{"formula": "CaMg2Bi2", "sg": "P-3m1", "xc": "GGA-PBEsol", "volume [Å³ per atom]": 29.5, "experiment": "volume = 29.57 Å³/atom (173 K, diffraction)"}
{"formula": "Ru2Ir", "sg": "P-3m1", "xc": "rev-vdW-DF2", "volume [Å³ per atom]": 13.8}
{"formula": "LiIrAl2", "sg": "Fm-3m", "xc": "BLYP", "volume [Å³ per atom]": 14.5, "experiment": "volume = 13.54 Å³/atom (diffraction)"}
{"formula": "CuAu-ordered Ga2AsSb", "sg": "P-4m2", "xc": "PET-OMAD-S (machine-learned potential)", "volume [Å³ per atom]": 25.5}